* LaYO3 [P3m1, trigonal]: RPBE computed smallest direct gap 4.499 eV
* ordered CdS0.4Se0.6 [I-4m2, tetragonal]: PET-OMat-S (machine-learned potential) volume 28 Å³/atom
* HfW2TiO8 [Pm], at 8 GPa: MACE-MPA-0 (machine-learned potential) (remark: doubtful: it relaxed to a cell whose proportions differ from the given one's by over 8%) volume 12 Å³/atom
* VZr2Se6 [P-3m1, trigonal]: LDA energy of formation -1.1 eV/atom
* GeSiN2O [Cm], -0.5% biaxial strain in the (001) plane: PBEsol computed smallest direct gap 3.613 eV
* TaTe2 [R3m, rhombohedral]: PBE+D3(BJ) density of states within about 0.2 eV of the Fermi level 0.868 states/eV per atom, mean Fermi velocity 2.705 10⁵ m/s, Drude plasma energy (mean over directions) 2.707 eV, Drude plasma energy (in the basal plane) 3.212 eV, Drude plasma energy (along c) 1.163 eV, resistivity times mean free path, ρλ (mean over directions) 18.81 10⁻¹⁶ Ω m²; vs observed: TaTe2 (C2/m): plasma energy = 2.83 eV (in the basal plane, 300 K, ab-plane reflectance)
* 2H-WSe2, -2.25% biaxial strain parallel to (0001): PBE+D3(BJ) lattice constant a 3.207 Å, lattice constant c 12.90 Å, density 9.876 g/cm³, mean distance to the nearest neighbour 2.524 Å, shortest distance from Se to its first shell of neighbours 2.524 Å, longest distance from Se to its first shell of neighbours 2.524 Å; vs observed: unstrained WSe2 (P63/mmc): a = 3.28 Å; unstrained WSe2 (hexagonal, P63/mmc): density = 9.2 g/cm³ (298 K)
* ScPb2NbO6 [P4/mmm, tetragonal]: PBE (remark: doubtful: it includes the strain energy of another functional's geometry) energy of formation -2.2 eV/atom